Q: What does hybrid DFT (HSE06) give for rhombohedral Ga4Y3N7 in R3m, rhombohedral?
A: The cell volume per atom is 14.1 A^3/atom.

Task: estimate the hybrid DFT (HSE06) result for wolframite-type ScTaO4 (+2.4% [010] uniaxial strain).
Answer: cell volume per atom 11.8 A^3/atom

Task: estimate the MS2 result for trigonal RbGaBiH in P3m1, trigonal.
Answer: cell volume per atom 27.8 A^3/atom

Task: estimate the DFT (PBEsol) result for orthorhombic Ta2O5 in Pbam, orthorhombic (+2% [100] uniaxial strain).
Answer: cell volume per atom 17.7 A^3/atom
When unstrained Ta2O5 (Pmmm) is measured, the volume is 12.73 Å³/atom (diffraction).

Task: estimate the DFT (PBEsol) result for monoclinic Co6NiPd in Pm, monoclinic (ordered, space group Pm, 56% unlike pairs).
Answer: cell volume per atom 11.0 A^3/atom

Q: What does GAM give for CeCo3B2 in P6/mmm (+2% biaxial strain in the (0001) plane)?
A: The cell volume per atom is 11.0 A^3/atom.
When unstrained CeCo3B2 (P6/mmm) is measured, the volume is 11.23 Å³/atom (diffraction).

Task: estimate the DFT (LDA) result for tetragonal CoPt2Pd in P4/mmm, tetragonal (parallel spin alignment).
Answer: cell volume per atom 13.5 A^3/atom

Task: estimate the GFN1-xTB (tight binding) result for rhombohedral ordered Bi2S0.5Se0.5Te2 in R3m, rhombohedral (-1% [11-20] uniaxial strain).
Answer: cell volume per atom 27.9 A^3/atom

Q: What does MS-PBEl give for tetragonal Ir2Pt2Ni3Al7 in P4/mmm, tetragonal?
A: The cell volume per atom is 13.0 A^3/atom.

Task: estimate the DFT (PBEsol) result for orthorhombic Al3In3P2N3Sb in Pmm2, orthorhombic.
Answer: cell volume per atom 18.2 A^3/atom

Task: estimate the DFT (PBEsol) result for tetragonal Ti2Nb2WRu3 in I4mm, tetragonal.
Answer: cell volume per atom 15.1 A^3/atom

Task: estimate the r2SCAN+D3(BJ) result for orthorhombic CuSnO2 in Imma, orthorhombic (remark: not the ground state).
Answer: cell volume per atom 16.5 A^3/atom